| formula | space group | system | measured | method | remark | result |
|---|---|---|---|---|---|---|
| N | Immm, orthorhombic | at 6 GPa | N2 (Pa-3): optical gap = 8.5 eV (film, 6 K, VUV absorption) | r2SCAN+D3(BJ) | - | calculated bandgap energy 6.51 eV |
| Ca<sub>2</sub>Y<sub>4</sub>SO<sub>7</sub> | R3m, rhombohedral | - | - | HSE | - | calculated bandgap energy 4.80 eV |
| Ga4PSb3 | Amm2 | - | - | r²SCAN | - | lattice parameter a 4.218 Å; b 8.442 Å; c-axis length 11.94 Å; density 5.274 g/cm³; ⟨d<sub>NN</sub>⟩ 2.516 Å |
| TaGaAl2 | I4/mmm | - | - | GGA-PBEsol | - | room-temperature resistivity 22.6 μΩ·cm |
| TlInH<sub>2</sub>S<sub>2</sub> | P-1, triclinic | - | - | r2SCAN+D3(BJ) | - | volume 23.1 Å3/atom |
| BaO3 | Aea2 | - | - | HLE16 | - | calculated minimum vertical band gap 3.416 eV |
| WNbCSi | Pmm2 | - | - | HSE | doubtful: it includes the strain energy of another functional's geometry | E<sub>form</sub> -0.07 eV atom⁻¹ |
| LiMg | P-6m2, hexagonal | - | - | RPA@r2SCAN | doubtful: it includes the strain energy of another functional's geometry | E<sub>form</sub> -0.02 eV atom⁻¹ |
| ilmenite-type LiNbO<sub>3</sub> | R-3, rhombohedral | +1% biaxial strain in the (0001) plane | unstrained LiNbO3 (R-3): volume = 11.26 Å³/atom (diffraction) | GGA-PBEsol | - | volume 11.2 Å3/atom |
| Cl3NaNi | R-3 | - | - | MACE-MPA-0 (machine-learned potential) | without LO-TO splitting | highest optical phonon frequency at Γ 253 cm⁻¹ |
| SrPbAlNbO<sub>6</sub> | F-43m, cubic | - | - | GGA-PBEsol | - | incompressibility 183 GPa |
| CaBiS<sub>2</sub>Br | C2/m, monoclinic | +2% biaxial strain in the (010) plane | - | GGA-PBEsol | - | static dielectric constant 19.9 |
| B7N5P2 | I-4m2 | - | - | PET-OMat-S+D3(BJ) (machine-learned potential) | - | elastic tensor component C<sub>44</sub> 277.6 GPa; ν<sub>VRH</sub> 0.179; Vickers hardness (empirical model) 33.70 GPa; longitudinal sound velocity v<sub>l</sub> (polycrystalline) 12.97 km s⁻¹; speed of sound (shear waves, polycrystal) 8.110 km s⁻¹; Debye temperature Θ<sub>D</sub> from the average sound velocity 1374 K |
| HfRu<sub>2</sub>B<sub>2</sub> | I4/mmm, tetragonal | - | - | r2SCAN+SOC | - | near-Fermi-level density of states (DOS, window half-width ≈ 0.2 eV) 0.581 states/eV per atom |
| Co4AlIn2Ge | Pmmm | - | - | GGA-PBEsol | - | near-Fermi-level density of states (DOS, window half-width ≈ 0.4 eV) 0.632 states/eV per atom; spin polarization near E<sub>F</sub> 5.45 %; polycrystalline shear modulus in the Voigt-Reuss-Hill approximation 72.88 GPa; polycrystalline Young's modulus (Hill) 190.2 GPa; highest phonon frequency at q = 0 for the cell used in the calculation 294.4 cm⁻¹; maximum local spin moment 0.623 μ_B |
| InAlTe3 | R32 | - | - | HSE | doubtful: it includes the strain energy of another functional's geometry | E<sub>form</sub> -0.37 eV atom⁻¹ |
| Ta<sub>2</sub>NbB<sub>6</sub> | P6/mmm, hexagonal | - | - | SCAN | - | E<sub>form</sub> -0.65 eV atom⁻¹ |
| ScSbFe<sub>2</sub>O<sub>6</sub> | R3, rhombohedral | - | - | HSE | not the ground state | magnetization M 0.80 Bohr magnetons per atom |
| Sr2Sb2O2S3 | C2/m | -1.2% biaxial strain in the (001) plane | unstrained Sr2Sb2O2S3 (P21/c): band gap = 2.44 eV (powder, diffuse reflectance) | GGA-PBEsol | - | calculated bandgap energy 1.01 eV |
| MgIrGa | I4mm | +2% biaxial strain in the (001) plane, other dimensions held | - | GGA-PBEsol | - | calculated bandgap energy 0.00 eV |
| Sn<sub>2</sub>S<sub>3</sub>Te | Pm, monoclinic | - | - | HSEsol | - | calculated minimum vertical band gap 0.586 eV |
| AlB3P2Sb2 | Cmm2 | - | - | PET-OMAD-S (machine-learned potential) | - | Debye temperature Θ<sub>D</sub> from the average sound velocity 448.8 K |
| AgCu<sub>2</sub>AsTe<sub>4</sub> | I-42m, tetragonal | +0.8% biaxial strain in the (001) plane | - | PET-OMAD-S (machine-learned potential) | - | volume 27.6 Å3/atom |
| CsRbK<sub>2</sub>Cl<sub>4</sub> | P2/m, monoclinic | - | - | GGA-PBEsol | doubtful | directional harmonic mean hole mass ⟨1/m<sub>h</sub>*⟩⁻¹ 1.752 mₑ |
| Cu<sub>2</sub>SnSiAs<sub>4</sub> | I-42m, tetragonal | - | - | r²SCAN | - | density 5.428 g/cm³; ⟨d<sub>NN</sub>⟩ 2.402 Å; lattice parameter a 5.467 Å; c-axis length 11.74 Å; average bond length from Cu to its 4 closest atoms 2.374 Å |
| AsF<sub>3</sub> | Cmcm, orthorhombic | - | - | PET-OMat-S+D3(BJ) (machine-learned potential) | - | wavenumber of the lowest-lying optical phonon at the Brillouin zone centre (negative if imaginary) -253.6 cm⁻¹ |
| In<sub>6</sub>P<sub>2</sub>As<sub>3</sub>Sb | P-4m2, tetragonal | - | - | r²SCAN | - | lattice parameter a 4.329 Å; c-axis length 18.30 Å; density 5.314 g/cm³; ⟨d<sub>NN</sub>⟩ 2.629 Å |
| LiAlO<sub>2</sub> | I-42d, tetragonal | - | - | r²SCAN | - | static dielectric constant 5.8 |
| Hf<sub>2</sub>Cl<sub>4</sub>IBr<sub>3</sub> | P1, triclinic | - | - | HSEsol | - | calculated bandgap energy 3.87 eV |
| Au2AgZn | P4/mmm | at 8 GPa | - | r²SCAN | - | ΔV/V -5.193 % |
| TaGaSeCl4 | C2 | -3% uniaxial strain along [100] | - | r2SCAN+rVV10 | - | E(ε) − E(0) 1.637 meV per atom; uniaxial stress σ (positive in tension) -0.644 GPa |
| Zn2SeTe | P3m1 | at 0.5 GPa | - | HSE | - | volume 25.8 Å3/atom |